DFT results

When orthorhombic Pd2S3 [Pmmn, No. 59] is calculated with DFT-HSE06, the calculated least direct gap is 1.22 eV.

We ran DFT-HSE06 on tetragonal AlAs4GaHgSi [I-4, No. 82] and found that its calculated least direct gap is 1.07 eV.

We ran r2SCANh on anti-B-sesquioxide-type Mg3N2 [C2/m, No. 12] and found that its calculated least direct gap is 2.82 eV, its density is 2.94 g/cm³ and its energy above competing phases is 92 meV/atom. In experiments on Mg3N2 (Ia-3), the density is 2.704 g/cm³ (X-ray). In experiments on Mg3N2 (anti-bixbyite, Ia-3), the band gap is 2.8 eV.

When monoclinic F6GeN2O8S2 [P21/c, No. 14] is calculated with DFT-HSE06, the calculated least direct gap is 3.56 eV.

When rhombohedral S8SbSc3Zn2 [R-3m, No. 166] is calculated with DFT-HSE06, the calculated least direct gap is 1.80 eV, the density is 3.57 g/cm³ and the energy above competing phases is 38 meV/atom.

When Rh2O3(II)-type Fe2O3 is calculated with r2SCAN+U, the calculated least direct gap is 2.20 eV. In the lab, Fe2O3 (corundum, R-3c) shows a smallest direct gap of 2.58 eV (photoelectrochemical spectral response).

When tetragonal MgS2Zn [P-4m2, No. 115] is calculated with DFT-HSE06, the calculated least direct gap is 3.76 eV, the density is 2.99 g/cm³ and the energy above competing phases is 22 meV/atom.

We ran DFT-HSE06 on rhombohedral O6S2Sr [R-3, No. 148] and found that its calculated least direct gap is 6.98 eV.

When triclinic Br2Cl5Cs [P-1, No. 2] is calculated with DFT-HSE06, the calculated least direct gap is 2.57 eV and the calculated band gap with spin-orbit coupling is 2.54 eV.

We ran DFT-r2SCAN on tetragonal Al2BiS4 [P4/nnc, No. 126] and found that its calculated least direct gap is 3.08 eV.

When tetragonal O3SrTi [I4/mcm, No. 140] is calculated with DFT-HSE06, the calculated least direct gap is 3.39 eV. When it is measured, the band gap is 3.26 eV (perovskite, single crystal, 3 K, optical absorption).

We ran r2SCAN+rVV10 on orthorhombic F3Ta [Immm, No. 71] and found that its calculated least direct gap is 0.51 eV.

When orthorhombic AlCa3Sb3 [Pnma, No. 62] is calculated with DFT-HSE06, the calculated least direct gap is 0.76 eV. As measured, AlCa3Sb3 (Pnma) has a band gap of 0.65 eV.

We ran DFT-HSE06 on orthorhombic O2Si [Fddd, No. 70] and found that its calculated least direct gap is 7.73 eV. In experiments on O2Si (P42/mnm), the optical gap is 8.75 eV (single crystal, 290 K, optical absorption threshold).

When CsAgSe [Cmcm] is calculated with DFT-HSE06, the calculated least direct gap is 3.02 eV.

When NaTa3Ir3CuSn2Sb2 [R3m] is calculated with DFT-HSE06, the calculated least direct gap is 1.20 eV.